{"formula": "Heusler ScCu₂Al(110) surface", "case": "4.3 Å thin film", "xc": "AM05", "DOS within ~0.2 eV of E_F [states/eV per atom]": 0.505}
{"formula": "Na₂Li₂MgZnTe₄", "sg": "Cm, #8", "xc": "DFT-PBEsol", "harmonic mean of the directional hole effective masses [m_0]": 0.488, "shear modulus (VRH average) [GPa]": 13.72, "E_Hill [GPa]": 34.98, "largest normal-mode wavenumber at the simulation cell's Brillouin-zone center [cm-1]": 359.9, "enthalpy of mixing ΔH_mix from the P3m1 end members NaLiZnTe₂ and NaLiMgTe₂ [meV per atom]": 2.152, "polycrystalline Poisson's ratio ν (Hill average)": 0.275}
{"formula": "yttrium iron fluoride YFeF₆", "sg": "Fm3̄m, #225", "case": "(001) surface plane, 12.3 Å thin film", "xc": "PBEsol+SOC", "magnetic moment per atom [μ_B/atom]": 0.6}
{"formula": "4H-lead iodide", "case": "2D sheet, 1L nanosheet", "xc": "DFT (LDA)", "computed E_gap [eV]": 2.4, "measured": "PbI2 (P63mc): optical gap 2.58 eV (nanostructure, 3 layers, 3 nm, 4 K, exciton photoluminescence peak wavelength)"}